Calculated properties

BLYP predicts that InGaAsSb in Pmm2 (-0.75% uniaxial strain along [010]) has an energy difference ΔE with respect to the unstrained lattice of 0.384 meV per atom and a stress along the uniaxial loading direction (positive for tension) of -0.514 GPa.

GFN1-xTB (tight binding) predicts that B1 GeC has an average DOS within approximately ±0.2 eV of the Fermi level of 0.468 states/eV per atom and an avg. Fermi velocity v_F of 5.405 10⁵ m/s.

SevenNet-l3i5 (machine-learned potential) gives MgHgZnO3 in P3m1 an atomic volume of 11.5 Å^3/atom.

PBEsol gives Sn8CuSb in C222 (lattice fixed to that of AuSn8Sb) (remark: doubtful) an average DOS within approximately ±0.2 eV of the Fermi level of 0.545 states/eV per atom.

PBE+D3(BJ) gives Mg2PI in R3m (lattice fixed to that of Mg2AsI) an average nearest-neighbor distance ⟨d_NN⟩ of 2.564 angstrom and an average of the 4 shortest interatomic distances from the P site of 2.507 angstrom.

PET-MAD-S 1.6 (machine-learned potential) predicts that GaPb4 in I4/mmm has a ΔE_f of 0.07 eV/atom.

PET-OMat-S (machine-learned potential) predicts that NbC in F-43m (-0.75% uniaxial strain along [111]) has an atomic volume of 14.3 Å^3/atom. As measured, unstrained NbC (Fm-3m) has a volume of 11.16 Å³/atom (diffraction).

PBEsol gives PtRu in P-6m2 (under 8 GPa pressure) an atomic volume of 13.9 Å^3/atom.

PBEsol predicts that Ca2HgH6 in I4/mmm has an atomic volume of 11.0 Å^3/atom.

r²SCAN+D3(BJ) gives Se3Cl2 in P21/c (uniaxially strained by -1.2% along [100]) a calculated minimum direct band gap of 1.854 eV.

MS2 predicts that TiZr2HfN4 in Fmmm has an average DOS within approximately ±0.4 eV of the Fermi level of 0.347 states/eV per atom.

LDA gives KI in Pm-3m (+2.4% biaxial strain in the (110) plane) a m_e* of 0.27 m₀. As measured, unstrained KI (rock salt, Fm-3m) has an electron mass of 0.54 m_e (polaron mass).

PBE gives a sheet of ZrSnSe4 (+1.2% uniaxial strain in its plane, at right angles to a shortest lattice vector) a transverse in-plane strain ε_trans of -0.446 %.

HSE06@PBE gives AlGaO3 in C2/m (lattice fixed to that of InAlO3) a calculated minimum direct band gap of 3.551 eV. As measured, AlGaO3 (alloy, R-3c) has a band gap of 6.45 eV (film, XPS energy-loss onset).

LDA predicts that AlGa2P2Sb in P3m1 has an atomic volume of 22.5 Å^3/atom.

PBE+D3(BJ) predicts that B1 SrSe has an atomic volume of 30.2 Å^3/atom. In the lab, SrSe (Fm-3m) shows a volume of 30.23 Å³/atom (diffraction).

optB88-vdW predicts that ZnSnO2 in P4mm has an atomic volume of 16.6 Å^3/atom.

LDA predicts that GaIn2Sb3 in I-4m2 has a wavenumber of the lowest-lying optical phonon at the Brillouin zone centre (negative if imaginary) of 38.71 cm⁻¹.

PBEsol gives Pt2CoSi6 in Immm (under 2.5 GPa pressure) an average DOS within approximately ±0.2 eV of the Fermi level of 0.168 states/eV per atom.

PET-OMat-S (machine-learned potential) gives PtPdFeMn in Pmm2 (remark: not the ground state) a ΔE_f of -0.20 eV/atom.

GFN1-xTB (tight binding) predicts that AlAs ((001) biaxial strain, ε = -2%) has an energy difference ΔE with respect to the unstrained lattice of 4.603 meV per atom and a mean in-plane stress σ_∥ (positive = tensile) of -1.743 GPa.

PBEsol predicts that ScRh6C2Te2 in Pm has a ΔE_f of -0.14 eV/atom.

GW (G0W0@PBE) predicts that 2H-AgInO2 in P63/mmc has a calculated VBM–CBM gap of 1.33 eV. Experimentally, AgInO2 (α, delafossite, R-3m) has a band gap of 1.92 eV.

PET-OMat-S+D3(BJ) (machine-learned potential) predicts that NbAs2 in C2/m (+1% [100] uniaxial strain, lateral dimensions fixed) has an energy difference ΔE with respect to the unstrained lattice of 1.552 meV per atom and a stress along the uniaxial loading direction (positive for tension) of 2.742 GPa.